Pb₃ZrTi₂O₉ (space group Pmm2, orthorhombic)
functional: DFT-PBE
remark: doubtful
cell parameter along the c axis: 4.661 Å

Be₃CS (space group P3m1, trigonal), Cl on the S site, doped with 16.7% chlorine, biaxially strained by -1.2% in the ordered crystal's own (0001) plane
functional: PBE+D3(BJ)
remark: doubtful
cell parameter along the c axis: 6.625 Å
average distance from the dopant site to its 3 nearest neighbors: 2.198 Å
change in average atomic volume: 11.08 %

ordered Mg₀.₅Hg₀.₅S (space group R3m, rhombohedral), Ga on the Mg site, 1 of 7 replaced
functional: DFT (LDA)
remark: doubtful
cell parameter along the c axis: 19.54 Å
average distance from the dopant site to its 4 nearest neighbors: 2.311 Å

MgI2O6 (space group P3)
functional: PBE+D3(BJ)
remark: doubtful
cell parameter along the c axis: 4.656 Å
mean nearest-neighbour (NN) spacing: 1.907 Å

NbMoSe₄ (space group P-6m2, hexagonal), Sb on the Se site (next to 3 Mo), with 25% antimony
functional: rev-vdW-DF2
remark: doubtful
cell parameter along the c axis: 12.77 Å

MgZn₂O₃ (space group P3m1, trigonal), Cu on the Zn site (site 3 of 4), with 25% copper
functional: DFT-PBE
remark: doubtful
cell parameter along the c axis: 15.69 Å

ordered In₀.₂₅Al₀.₁₂₅Ga₀.₆₂₅ (space group Fmmm, orthorhombic), Hg on the Ga site (12-fold site), with 20% mercury
functional: DFT-PBE
remark: doubtful
cell parameter along the c axis: 12.73 Å

ordered GaTe₀.₅Se₀.₃₇₅S₀.₁₂₅ (space group P3m1, trigonal), Zn on the Ga site (site 7 of 8), with 12.5% zinc
functional: PBE+D3(BJ)
remark: doubtful
cell parameter along the c axis: 31.96 Å
average distance from the dopant site to its 4 nearest neighbors: 2.537 Å

GeSi₂N₄ (space group P2₁/m, monoclinic), Sb on the Si site (site 1 of 2), with 25% antimony
functional: DFT-PBEsol
remark: doubtful
cell parameter along the c axis: 7.856 Å
change in average atomic volume: 5.671 %

CoFe (space group P-3m1), Ni substituting for Co, under +1.5% of biaxial strain in the (0001) plane, 5.56% Ni
functional: DFT-PBEsol
remark: not the ground state; doubtful: the cells may be in different spin or electronic states, so their differences needn't come from the stated change
cell parameter along the c axis: 7.703 Å
change in average atomic volume: 0.303 %

rhombohedral bismuth ferrite, Pb on the Bi site, 1 of 6 replaced
functional: DFT-PBEsol
remark: doubtful
cell parameter along the c axis: 13.56 Å

trigonal selenium (space group P3₁21, trigonal), substitutional S dopant, 1 of 27 replaced
functional: r2SCAN+D3(BJ)
cell parameter along the c axis: 4.994 Å
average distance from the dopant site to its 2 nearest neighbors: 2.235 Å
change in average atomic volume: -0.169 %

CdI2-type cobalt dioxide
functional: PBE+D3(BJ)
remark: doubtful: the pseudopotential, basis or grid may have caused an error
cell parameter along the c axis: 4.347 Å
theoretical density: 5.063 g/cm³
average interlayer spacing: 4.347 Å
lab value: a = 2.82, c = 4.238 Å (X-ray powder diffraction)

LuSF (space group R-3m, rhombohedral), Zr on the Lu site (next to 6 S), with 12.5% zirconium
functional: DFT-PBEsol
remark: doubtful
cell parameter along the c axis: 24.72 Å

KNa₄Ba (space group P-6m2, hexagonal), Hf on the Na site (site 1 of 3), with 12.5% hafnium
functional: DFT-PBEsol
cell parameter along the c axis: 11.77 Å
average distance from the dopant site to its 6 nearest neighbors: 3.518 Å
change in average atomic volume: -9.210 %

GeBiSbTe4 (space group R3m), Se substituting for Te (next to 3 Bi), 1 in 16
functional: r2SCAN+rVV10
remark: doubtful: two programs disagree under rev-vdW-DF2
cell parameter along the c axis: 41.71 Å